MoP in I4$_1$md by GGA-PBEsol (remark: without LO-TO splitting) => highest optical phonon frequency at Γ 439 1/cm; vs experiment: MoP (P-6m2): highest zone-centre phonon 409 cm⁻¹ (single crystal, Raman at room temperature)
CdZn4S4Te in R3m by r2SCAN meta-GGA (remark: without LO-TO splitting) => highest optical phonon frequency at Γ 336 1/cm
ZnSnSb2 in I-42d, +3.6% biaxial strain in the (001) plane, other dimensions held by GGA-PBEsol (remark: without LO-TO splitting) => highest optical phonon frequency at Γ 177 1/cm
AgZnScSe$_3$ in Cm by MACE-MPA-0 (machine-learned potential) (remark: without LO-TO splitting) => highest optical phonon frequency at Γ 264 1/cm
BaZrP$_2$ in R-3m by HSE06 hybrid DFT (remark: without LO-TO splitting) => highest optical phonon frequency at Γ 316 1/cm
Y$_2$Te$_3$ in Fddd by GGA-PBEsol (remark: without LO-TO splitting) => highest optical phonon frequency at Γ 187 1/cm
Ba$_3$P$_2$O$_2$Se$_6$ in P-3m1, +1.5% (0001) biaxial strain by GGA-PBEsol (remark: without LO-TO splitting) => highest optical phonon frequency at Γ 1055 1/cm
RbZnInBr6 in P312 by PET-OMAD-S (machine-learned potential) (remark: without LO-TO splitting) => highest optical phonon frequency at Γ 193 1/cm
BaCa$_2$S$_3$ in Immm by N12 (remark: without LO-TO splitting) => highest optical phonon frequency at Γ 251 1/cm
GaN in R3m, +1.6% (0001) biaxial strain by r2SCAN meta-GGA (remark: without LO-TO splitting) => highest optical phonon frequency at Γ 712 1/cm; vs experiment: unstrained GaN (F-43m): highest zone-centre phonon 552 cm⁻¹
SnCoGe in F-43m by r2SCAN meta-GGA (remark: without LO-TO splitting) => highest optical phonon frequency at Γ 205 1/cm
ZrSn2S3Se3 in P3m1 by r2SCAN+D3(BJ) (remark: without LO-TO splitting) => highest optical phonon frequency at Γ 332 1/cm
TiFe$_2$Sn in Fm-3m, fixed TiRu$_2$Sn cell by DFT-LDA (remark: doubtful; without LO-TO splitting) => highest optical phonon frequency at Γ 210 1/cm
MgSnTe$_2$ in R-3m, pressurized to 0.5 GPa by PET-OMAD-S (machine-learned potential) (remark: without LO-TO splitting) => highest optical phonon frequency at Γ 245 1/cm
TiO$_2$ in Pna2$_1$ by HSE06 hybrid DFT (remark: without LO-TO splitting) => highest optical phonon frequency at Γ 1031 1/cm; vs experiment: TiO2 (rutile, P42/mnm): highest zone-centre phonon 826 cm⁻¹ (B2g, highest Raman-active mode)
SrPdNi in Imma by r2SCAN meta-GGA (remark: without LO-TO splitting) => highest optical phonon frequency at Γ 196 1/cm
WAlO$_4$ in C2/m, +0.5% (010) biaxial strain by r2SCAN meta-GGA (remark: without LO-TO splitting) => highest optical phonon frequency at Γ 883 1/cm
Rb4SnP2 in R-3m by SevenNet-0 (machine-learned potential) (remark: without LO-TO splitting) => highest optical phonon frequency at Γ 340 1/cm
Hf$_3$CB$_2$ in I4/mmm by SevenNet-l3i5 (machine-learned potential) (remark: without LO-TO splitting) => highest optical phonon frequency at Γ 598 1/cm
AgAuSe2 in C2/m, on the lattice of AgAuS2 by r2SCAN meta-GGA (remark: without LO-TO splitting) => highest optical phonon frequency at Γ 230 1/cm
Hf$_3$N$_4$ in R-3m by GGA-PBEsol (remark: without LO-TO splitting) => highest optical phonon frequency at Γ 729 1/cm
Ag3Pd in I4/mmm by HSE06 hybrid DFT (remark: without LO-TO splitting) => highest optical phonon frequency at Γ 175 1/cm
Ca3SiO in Imma by PET-MAD-S 1.6 (machine-learned potential) (remark: without LO-TO splitting) => highest optical phonon frequency at Γ 397 1/cm
MgZrIrAl in F-43m, fixed MgZrIrIn cell by CAM-B3LYP (remark: without LO-TO splitting) => highest optical phonon frequency at Γ 299 1/cm